Simulation summary

Crystal, Symmetry, Case, experimental value, Theory, Remark, Result
BaAl4, #139, +1.5% biaxial strain parallel to (001), "unstrained BaAl4 (I4/mmm): density 3.54 g/cm³ (X-ray density); unstrained BaAl4 (body-centred tetragonal BaAl4 type, I4/mmm): a = 4.566, c = 11.278 Å", r2SCAN meta-GGA, -, a-axis lattice constant 4.636 angstrom; c-axis length 11.21 angstrom; density 3.381 g/cm^3; average nearest-neighbour interatomic distance 2.880 angstrom; shortest Ba nearest-neighbour distance 3.543 angstrom; d_max from Ba to its first coordination shell 3.637 angstrom
ordered In0.5Ga0.5P0.25As0.75, #6, -1.2% biaxial strain parallel to (001), -, DFT (PBEsol), -, a-axis lattice constant 5.728 angstrom; b 4.054 angstrom; c-axis length 8.327 angstrom; density 5.366 g/cm^3; average nearest-neighbour interatomic distance 2.450 angstrom; shortest P nearest-neighbour distance 2.364 angstrom
PdNi3SiGe3, #6, +2.4% axial strain in the [100] direction, -, DFT-LDA, -, a-axis lattice constant 5.458 angstrom; b 3.372 angstrom; c-axis length 5.774 angstrom; density 8.259 g/cm^3; average nearest-neighbour interatomic distance 2.334 angstrom; shortest Ni nearest-neighbour distance 2.276 angstrom
ordered Sn1.5Ge0.5SiN4, #44, -, -, DFT (PBEsol), -, a-axis lattice constant 5.977 angstrom; b 6.068 angstrom; c-axis length 8.493 angstrom; density 6.436 g/cm^3; average nearest-neighbour interatomic distance 1.948 angstrom; shortest Si nearest-neighbour distance 1.863 angstrom
ordered AlP0.5As0.5, #8, -, -, DFT (PBEsol), -, a-axis lattice constant 13.08 angstrom; b 3.947 angstrom; c-axis length 6.830 angstrom; density 3.058 g/cm^3; average nearest-neighbour interatomic distance 2.394 angstrom; conventional-cell β 100.1 deg
ordered Sn3P0.5As1.5, #166, 1 GPa, -, DFT (PBEsol), -, a-axis lattice constant 9.266 angstrom; c-axis length 11.61 angstrom; density 5.588 g/cm^3; average nearest-neighbour interatomic distance 2.810 angstrom; shortest P nearest-neighbour distance 2.784 angstrom; d_max from P to its first coordination shell 2.784 angstrom
Fe2PBi, P-6m2, at 2.5 GPa, -, DFT (PBE), doubtful, a-axis lattice constant 3.280 angstrom; c-axis length 6.596 angstrom; density 9.501 g/cm^3; shortest Bi nearest-neighbour distance 2.780 angstrom; d_max from Bi to its first coordination shell 2.780 angstrom; ΔV/V0 -2.531 %
ruthenium, -, 4 GPa, "Ru (hcp, P63/mmc) at ambient pressure: a = 2.71 Å, density 12.36 g/cm³ (293 K, X-ray diffraction)", DFT (PBEsol), -, a-axis lattice constant 2.682 angstrom; c-axis length 4.228 angstrom; density 12.75 g/cm^3; average nearest-neighbour interatomic distance 2.620 angstrom; shortest interatomic distance involving Ru 2.620 angstrom
Bi2Mn4O9, #55, -, -, PBE+U, -, a-axis lattice constant 7.924 angstrom; b 8.651 angstrom; c-axis length 6.232 angstrom
Ag2PdSn, #6, -2% biaxial strain parallel to (001), -, DFT (PBE), -, a-axis lattice constant 5.116 angstrom; b 4.653 angstrom; c-axis length 6.059 angstrom; density 10.15 g/cm^3; average nearest-neighbour interatomic distance 2.866 angstrom; shortest Pd nearest-neighbour distance 2.842 angstrom
TaWSe4, #12, +1.5% biaxial strain parallel to (100), "unstrained W0.50Ta0.50Se2 (alloy, CdCl2 type, R-3m): density 8.999 g/cm³ (powder, X-ray density)", PBE+D3(BJ), -, a-axis lattice constant 25.84 angstrom; b 3.405 angstrom; c-axis length 5.899 angstrom; density 8.947 g/cm^3; average nearest-neighbour interatomic distance 2.562 angstrom; shortest W nearest-neighbour distance 2.556 angstrom
PtNiGeSi, #4, +1% biaxial strain parallel to (100), -, DFT (PBEsol), -, a-axis lattice constant 4.859 angstrom; b 4.590 angstrom; c-axis length 5.070 angstrom; density 10.58 g/cm^3; average nearest-neighbour interatomic distance 2.404 angstrom; shortest Ge nearest-neighbour distance 2.466 angstrom
SbGaSe2Te, #8, +2.4% axial strain in the [001] direction, -, PBE+D3(BJ), -, a-axis lattice constant 18.56 angstrom; b 3.919 angstrom; c-axis length 7.081 angstrom; density 6.200 g/cm^3; average nearest-neighbour interatomic distance 2.724 angstrom; shortest Ga nearest-neighbour distance 2.612 angstrom
TaVO5, #10, +2% biaxial strain parallel to (001), -, DFT (PBEsol), -, a-axis lattice constant 5.531 angstrom; b 3.492 angstrom; c-axis length 11.71 angstrom; density 4.581 g/cm^3; average nearest-neighbour interatomic distance 1.787 angstrom; shortest O nearest-neighbour distance 1.659 angstrom
Cu3In, #164, 2 GPa, -, DFT-LDA, -, a-axis lattice constant 2.782 angstrom; c-axis length 8.136 angstrom; density 9.303 g/cm^3; average nearest-neighbour interatomic distance 2.520 angstrom; shortest Cu nearest-neighbour distance 2.446 angstrom; d_max from Cu to its first coordination shell 2.782 angstrom
BC2N, Pmm2, -, -, DFT (PBE), -, a-axis lattice constant 2.536 angstrom; b 2.564 angstrom; c-axis length 3.642 angstrom; density 3.425 g/cm^3; average nearest-neighbour interatomic distance 1.551 angstrom